Simulation summary

At the PBEsol level, MgAs4O8 (P-1) shows a formation energy of -1.3 eV/atom.
According to HSE06, CdAlSbSe (No. 160) has a volumetric mass density of 4.862 g/cc, an average nearest-neighbor distance ⟨d$_{NN}$⟩ of 2.555 Å, a unit cell dimension a of 4.352 Å, a c lattice constant of 21.25 Å and an average Al-site bond length (4 nearest neighbors) of 2.600 Å.
At the r2SCAN level, Na$_2$KPdCl$_5$F (No. 8) shows a formation energy of -1.6 eV/atom.
According to WC, Cu$_3$In$_2$ (No. 164) (on the lattice of Ag3In2) has a density of states N(E) averaged over approximately E$_F$ ± 0.2 eV of 0.311 states/eV per atom.
According to optB88-vdW, InCrO$_2$ (No. 166) (+1.5% biaxial strain in the (11-20) plane) (remark: doubtful) has a spin polarisation near the Fermi level of 66.48 %.
At the PBEsol level, GeO$_2$ (No. 12) shows a calculated energy gap of 2.2 eV. Experiment gives GeO2 (rutile, P42/mnm) a band gap of 4.68 eV.
According to optPBE-vdW, PtNO2F6 (Cmmm) (at 3 GPa) has a magnetic moment of 0.1 Bohr magnetons per atom.
At the MS-B86bl level, TiCu$_4$Al (No. 216) shows a density of states N(E) averaged over approximately E$_F$ ± 0.2 eV of 0.820 states/eV per atom.
At the r2SCAN level, FrKCl$_2$ (No. 166) shows a conduction-band effective mass of 0.41 m0.
At the CHGNet 0.3.0 (machine-learned potential) level, hexagonal HfB$_2$ shows a volume of 10 Å³/atom. In experiments on it, the volume is 9.90 Å³/atom (diffraction).
At the PBEsol level, In$_2$Ga$_2$S$_2$TeSe (No. 6) shows a formation energy of -0.4 eV/atom.
At the TM level, V$_5$Si (No. 166) shows a volume of 13 Å³/atom.
According to WC, La$_2$Co$_4$Sb$_3$As (No. 38) has a magnetic moment of 0.3 Bohr magnetons per atom.
According to HISS, Na (No. 229) (-1.5% biaxial strain in the (111) plane) has a density of states N(E) averaged over approximately E$_F$ ± 0.2 eV of 0.411 states/eV per atom and a Fermi velocity averaged over the Fermi surface of 12.08 10⁵ m/s.
According to PBEsol, ZrMo$_2$O$_8$ (No. 15) (-1.5% uniaxial strain along [001]) has an ε$_s$ of 13.
At the PET-MAD-S 1.6 (machine-learned potential) level, Ni$_3$Sn (No. 139) (-3% biaxial strain in the (110) plane, other dimensions held) shows a lowest ω$_{opt}$(Γ) (< 0 if imaginary) of 176.1 cm-1.
According to HSE12s, LaPtGe3 (I4mm) (+3% uniaxial strain along [001]) has a density of states N(E) averaged over approximately E$_F$ ± 0.2 eV of 0.188 states/eV per atom, a strain energy of 6.721 meV/atom and a uniaxial stress (+ tensile, − compressive) of 3.525 GPa.
At the PBEsol level, Zn4SSe2Te (P-4m2) (remark: doubtful) shows an ε$_s$ of 11.
At the PBEsol level, AuAgCu (No. 44) shows a lowest ω$_{opt}$(Γ) (< 0 if imaginary) of 99.35 cm-1.
At the r2SCAN+D3(BJ)+SOC level, CdZr$_3$N$_4$ (No. 139) shows a formation energy of -1.4 eV/atom.
According to LDA, SrCd$_2$F$_6$ (No. 162) has a second-order elastic constant C$_{13}$ of 61.16 GPa, a second-order elastic constant C$_{33}$ of 57.86 GPa, a second-order elastic constant C$_{44}$ of 32.70 GPa, a ν (Hill average) of 0.369, a speed of sound (longitudinal, polycrystalline) of 4.255 km s⁻¹ and a transverse sound velocity v$_t$ of the polycrystalline aggregate of 1.940 km s⁻¹.
At the PBEsol+D3(BJ) level, Na$_2$TlBiI$_4$Br$_2$ (No. 1) shows a calculated energy gap of 2.3 eV.
According to LDA, ScInSb$_2$Te$_6$ (No. 160) has a volume of 30 Å³/atom.
At the HSE12s+SOC level, Au$_3$CuAg$_2$ (No. 12) (-1.5% uniaxial strain along [010]) shows a density of states N(E) averaged over approximately E$_F$ ± 0.2 eV of 0.204 states/eV per atom, a strain energy of 0.784 meV/atom and a uniaxial stress (+ tensile, − compressive) of -1.056 GPa.
At the r2SCAN level, 1T-TiSe2 (P-3m1) (-2.4% uniaxial strain along [1-100]) shows a density of states N(E) averaged over approximately E$_F$ ± 0.2 eV of 0.240 states/eV per atom and a Fermi velocity averaged over the Fermi surface of 3.650 10⁵ m/s.
At the PBEsol level, Zn$_2$Ga$_3$AlO$_8$ (No. 166) (+1.5% biaxial strain in the (0001) plane) (remark: without LO-TO splitting) shows a highest optical phonon frequency at Γ of 678 cm-1.
At the TASK level, ScNbO$_4$ (No. 30) (remark: doubtful) shows a directional harmonic mean hole mass ⟨1/m$_h$*⟩⁻¹ of 3.314 m0.
According to LDA, Cd$_2$Si$_2$PSbAs$_2$ (No. 5) has a formation energy of -0.1 eV/atom.
At the r2SCAN level, Ag$_2$Zn (No. 139) (+2.4% biaxial strain in the (100) plane) shows a unit cell dimension a of 2.867 Å, a c lattice constant of 11.92 Å, a volumetric mass density of 9.546 g/cc, an average nearest-neighbor distance ⟨d$_{NN}$⟩ of 2.734 Å, a minimum first-shell distance around Zn of 2.734 Å and a d$_{max}$ from Zn to its first coordination shell of 2.867 Å.
At the r2SCAN level, Ga$_3$Al$_2$N$_2$As$_3$ (No. 160) shows a formation energy of -0.3 eV/atom.
At the TPSSh level, tetragonal PbTiO3 (P4mm) (+1% biaxial strain in the (110) plane) shows a calculated minimum vertical band gap of 3.646 eV.
According to LDA, BaTlO$_6$I (No. 149) has a mean high-frequency relative permittivity of 3.795 and a static refractive index n(0) averaged over directions of 1.948.